* MgZnS2 in Cm, +1.2% biaxial strain in the (001) plane: PBE computed Eg (direct) 2.577 eV
* α-bismuth iron oxide, (0001)-plane biaxial strain: +3.6%, cell clamped out of plane: PBE computed Eg (direct) 1.049 eV
* ordered GaSe₀.₅S₀.₅ in P-6m2: HSE06@PBE computed Eg (direct) 2.000 eV
* ordered MgSn₀.₅Ge₀.₅O₃ in Cm, -1.5% biaxial strain parallel to (100): WC computed Eg (direct) 0.499 eV
* CuI (copper monoiodide), atomically thin sheet, uniaxial strain εyy = -3%, y in-plane and ⊥ shortest lattice vector: PBEsol computed Eg (direct) 1.991 eV
* Ba2ZrHfO6 in Fm-3m: PBE computed Eg (direct) 3.303 eV
* 3C-SiC in F-43m: GW (G0W0@PBE) computed Eg (direct) 5.609 eV; vs experiment: smallest direct gap 6.0 eV (cubic, 300 K)
* 10H-zinc monosulfide, initially P63mc, polymorph 1: PBE0@PBE computed Eg (direct) 4.177 eV; vs experiment: ZnS (cubic, F-43m): band gap 3.68 eV (298 K)
* ordered MoS₁.₅Se₀.₅, atomically thin sheet: HSE06 computed Eg (direct) 2.148 eV
* S3 Sn1 Zn1 in R3c: HSE06@PBE computed Eg (direct) 1.346 eV
* MoSe₂ (molybdenum(IV) selenide), atomically thin sheet: r2SCAN computed Eg (direct) 1.667 eV
* tetragonal barium dicarbide: HSE06@PBE computed Eg (direct) 3.360 eV
* Sr4RhTaO8 in C2/m, +6.75% shear strain between [100] and [010]: r2SCANh computed Eg (direct) 2.382 eV
* CdHgZnS3 in P3m1, -2% biaxial strain in the (0001) plane: PBE0@PBE computed Eg (direct) 2.054 eV
* CGeSi14 in P-42m: PBEsol (remark: doubtful: the gap is so narrow that the bands may be crossed or inverted) computed Eg (direct) 0.160 eV
* Cd2 Hg1 Se1 Te2 in P3m1, (0001)-plane biaxial strain: +1.5%, cell clamped out of plane: mBJ computed Eg (direct) 0.517 eV
* ordered GeS₀.₅Se₀.₅ in Pmn2₁: r2SCAN computed Eg (direct) 1.277 eV; vs experiment: GeS0.5Se0.5 (alloy, Pnma): smallest direct gap 1.38 eV (polarised absorption and photoreflectance)
* ZrSnHf2Si4O16 in Immm, -3.6% biaxial strain in the (001) plane: HSE06@PBE computed Eg (direct) 4.308 eV
* calcite calcium carbonate, +0.8% biaxial strain parallel to (0001): r2SCAN+D4 computed Eg (direct) 5.849 eV
* rock salt thallium monobromide, ε_[001] = -1.2%, uniaxial: GW (G0W0@LDA) computed Eg (direct) 3.088 eV; vs experiment: unstrained TlBr (Pm-3m): smallest direct gap 3.02 eV
* Li7TaO6 in R3: HSE06@PBE computed Eg (direct) 6.630 eV
* MoS₂ (moly disulfide), atomically thin sheet, uniaxial strain εyy = +0.8%, y in-plane and ⊥ shortest lattice vector: PBEsol computed Eg (direct) 1.777 eV
* rock salt beryllium selenide: SCAN computed Eg (direct) 3.566 eV; vs experiment: BeSe (zincblende, F-43m): smallest direct gap 5.5 eV (direct gap at zone centre)
* wurtzite zinc monoxide, +3% biaxial strain parallel to (11-20): HSE06@PBE computed Eg (direct) 2.224 eV; vs experiment: unstrained ZnO (hexagonal, P63mc): band gap 3.3 eV